DFT results

Hf3O8 (space group Cmmm) was studied in MACE-MPA-0 (machine-learned potential), where its formation energy equals -2.65 eV/atom.
Within DFT-PBE, Mg2Sn (space group Fm-3m) (on the lattice of Mg2Ge) is found to have a K0 of 83 GPa.
Se (elemental selenium) (space group Pm-3m) (+3.6% biaxial strain parallel to (001)) was studied in DFT-PBEsol, where its density equals 5.755 g/cm^3, its average nearest-neighbor distance equals 2.736 Å, its minimum first-shell distance around Se equals 2.736 Å, its maximum distance from Se to its first-shell neighbors equals 2.886 Å and its out-of-plane strain normal to (001) equals -1.799 %. As measured, unstrained Se (hexagonal-rhombohedral, gray, P3121) has a density of 4.8 g/cm³.
AuPb2Sn2 (space group Ccc2) (+1% biaxial strain parallel to (001)) was studied in DFT-PBEsol, where its mean atomic volume equals 26.8 Å³ per atom.
CaSO4 (anhydrous calcium sulfate) (space group F-43m) (+1% axial strain in the [001] direction) was studied in HSE06@PBE, where its calculated energy gap equals 6.68 eV.
Within PET-OMat-S (machine-learned potential), RuNiCu2 (space group P4/mmm) (remark: without LO-TO splitting) is found to have a highest phonon wavenumber at q = 0 (without LO–TO splitting) of 249 cm-1.
Within PBE+D3(BJ), ordered In0.2Ga0.4Al0.4Sb (space group Imm2) is found to have a calculated energy gap of 0.31 eV.
Within DFT-r2SCAN, GeSi9TaW4 (space group I4mm) (remark: doubtful: it includes the strain energy of another functional's geometry) is found to have a formation energy of -0.26 eV/atom.
ordered In0.5Al1.5O3 (space group R3) was studied in TPSS, where its electron effective mass m* equals 0.34 m0.
TaNbCo6 (space group P4/mmm) was studied in DFT-PBEsol, where its lattice parameter a equals 3.585 Å, its lattice parameter c equals 7.170 Å, its density equals 11.31 g/cm^3, its average nearest-neighbor distance equals 2.534 Å, its minimum first-shell distance around Ta equals 2.535 Å and its maximum distance from Ta to its first-shell neighbors equals 2.537 Å.
MnHg2Pb2 (space group Fmmm) was studied in DFT-PBEsol, where its density equals 11.47 g/cm^3, its average nearest-neighbor distance equals 2.735 Å, its lattice parameter a equals 6.383 Å, its lattice constant b equals 8.876 Å and its Pb-site bond length averaged over the 2 nearest neighbours equals 2.737 Å.
Within SevenNet-0 (machine-learned potential), ordered Hf0.5Zr0.5O2 (space group P21/c) is found to have a formation energy of -3.45 eV/atom.
rhombohedral elemental antimony (under 3 GPa) was studied in PBE+D3(BJ), where its frequency of the lowest Γ-point optical mode (negative values denote imaginary frequencies) equals 83.85 cm-1.
Within HSE06@PBE, chalcopyrite lithium indium disulfide is found to have a calculated energy gap of 3.07 eV. Experiment gives LiInS2 (Pna21) a band gap of 3.59 eV (298 K).
Within DFT-PBEsol, ordered Ta0.5Nb0.5O2 (space group P-421m) is found to have a lattice parameter a of 4.927 Å, a lattice parameter c of 5.771 Å, a density of 8.011 g/cm^3 and an average nearest-neighbor distance of 2.010 Å.
Within DFT-PBEsol, Cu2InO4Sc (space group C2/m) (uniaxial ε_[001] = +1.5%, ε⊥ = 0) is found to have an electron effective mass m* of 0.51 m0.
Within rVV10, ordered Ge0.5Sn0.5S1.5Se0.5 (space group P3m1) (keeping the ZrSnS3Se lattice) (remark: doubtful: the gap is so narrow that the bands may be crossed or inverted) is found to have a calculated minimum direct band gap of 0.469 eV.
Hf2NbSi8Ti (space group Pmm2) was studied in DFT-PBE, where its formation energy equals -0.52 eV/atom.
Within DFT (LDA), η2-AlCu is found to have a minimum first-shell distance around Cu of 2.349 Å and a maximum distance from Cu to its first-shell neighbors of 2.724 Å.
Within MACE-MPA-0 (machine-learned potential), rock salt magnesium monosulfide (space group Fm-3m) (+1.5% biaxial strain parallel to (001)) is found to have a mean atomic volume of 18.1 Å³ per atom. As measured, unstrained MgS (Fm-3m) has a volume of 17.61 Å³/atom (diffraction).
Al2AuPd (space group Fm-3m) (keeping the Li2PdAu lattice) was studied in r²SCAN+rVV10, where its K0 equals 266 GPa.
Al4As7Ga3 (space group R3m) ([1-100], [0001] shear strain component = +2.25%) was studied in DFT (LDA), where its direction-averaged hole mass mh (harmonic mean) equals 0.130 m0.
brookite titanium(IV) oxide ([010], [001] shear strain component = +5.4%) was studied in Buckingham (force field), where its E_strain equals 15.20 meV/atom and its shear stress σs equals 8.498 GPa.
Within DFT-PBEsol, AsGa3P2 (space group Imm2) (remark: without LO-TO splitting) is found to have a highest phonon wavenumber at q = 0 (without LO–TO splitting) of 370 cm-1.